HSE run on SnTe4Zn2 (space group I-4) finished: computed Eg (direct) = 1.239 eV, mh* (harmonic average over directions) = 0.242 m0, Voigt–Reuss–Hill shear modulus = 18.46 GPa, E_VRH = 45.75 GPa, elastic stiffness coefficient c11 = 45.71 GPa, elastic stiffness coefficient c12 = 24.18 GPa
GGA-PBEsol run on CuMnNi2 (space group C2/c) (remark: not the ground state) finished: N(E) within ~0.4 eV of EF = 1.034 states/eV per atom, degree of spin polarisation around EF = -9.70 %, Voigt–Reuss–Hill shear modulus = 75.45 GPa, E_VRH = 198.1 GPa, highest zone-center phonon frequency of the computed cell = 303.1 1/cm, maximum atom-resolved spin moment = 3.159 μB
HSE run on ordered In0.5Ga1.5PBi (space group Pm) finished: N(E) within ~0.2 eV of EF = 0.052 states/eV per atom
HSE run on InMgScSi (space group Pmmm) finished: computed E_gap = 0.00 eV
GGA-PBEsol run on AgPt3 (space group Cmmm) finished: cell volume per atom = 15.3 Å³ per atom [expt.: AgPt3 (Pm-3m): volume = 14.83 Å³/atom (diffraction)]
PET-OMat-S (machine-learned potential) run on Sr2IrRhIn4 (space group Amm2) finished: bulk modulus K = 48 GPa
GGA-PBEsol run on CaNi (space group P63/mmc) (remark: doubtful) finished: lowest ω_opt(Γ) (< 0 if imaginary) = 49.22 1/cm
PET-OMAD-S (machine-learned potential) run on CaPt2TiY (space group I-4m2) finished: formation energy per atom = -0.72 eV per atom
GGA-PBEsol run on CoNiSe2 (space group R-3m) finished: lowest ω_opt(Γ) (< 0 if imaginary) = 78.19 1/cm
GGA-PBEsol run on CuGeIn2Sr (space group I4mm) finished: N(E) within ~0.2 eV of EF = 0.252 states/eV per atom, Voigt–Reuss–Hill shear modulus = 34.35 GPa, E_VRH = 86.50 GPa, elastic stiffness coefficient c11 = 92.28 GPa, elastic stiffness coefficient c12 = 43.52 GPa, elastic stiffness coefficient c13 = 38.46 GPa
WC run on InY4Zn (space group P4/mmm) finished: N(E) within ~0.2 eV of EF = 1.143 states/eV per atom
GGA-PBEsol run on ordered Mg0.25Cd0.25Zn0.5S (space group R3m) finished: elastic stiffness coefficient c13 = 45.69 GPa, elastic stiffness coefficient c33 = 118.5 GPa, elastic stiffness coefficient c44 = 19.68 GPa, ν (Hill average) = 0.343, polycrystalline P-wave velocity = 5.055 km s⁻¹, polycrystalline transverse sound velocity = 2.471 km s⁻¹
M08-HX run on MgSe (magnesium selenide) (space group Pmmn) finished: computed Eg (direct) = 5.537 eV [expt.: MgSe (zinc blende, F-43m): band gap = 4.05 eV (300 K)]
r²SCAN run on Ag2F6RbRh (space group R-3), +1.6% biaxial strain in the (11-20) plane finished: cell volume per atom = 16.7 Å³ per atom
GGA-PBEsol run on CdIn2O6Sn (space group R-3) finished: elastic stiffness coefficient c33 = 187.0 GPa, elastic stiffness coefficient c44 = 45.67 GPa, ν (Hill average) = 0.316, polycrystalline P-wave velocity = 5.482 km s⁻¹, polycrystalline transverse sound velocity = 2.842 km s⁻¹, Debye temperature from elastic constants = 398.8 K
HSE run on As2Se3 (arsenic triselenide) (space group Pnma) finished: computed Eg (direct) = 1.355 eV [expt.: As2Se3 (phase not stated): smallest direct gap = 2.2 eV (single crystal, optical absorption and photoconduction)]